1. cubic cesium tin chloride (Pm-3m, #221): HSE06@PBE theoretical bandgap energy 1.1 eV [observed: optical gap 2.83 eV (at room temperature, by diffuse reflectance, on a powder)]
2. lithium gallium selenide, slab model of the (11-20) surface, thickness: approx. 8 Å, indexing: ordered cell, substitution: Te for outermost Se: PBEsol theoretical bandgap energy 1.2 eV
3. cubic Sn₃SiC₄ (P-43m, #215): HSE06@PBE theoretical bandgap energy 2.4 eV
4. rhombohedral GeSi₃C₄ (R3m, #160): HSE06@PBE theoretical bandgap energy 2.1 eV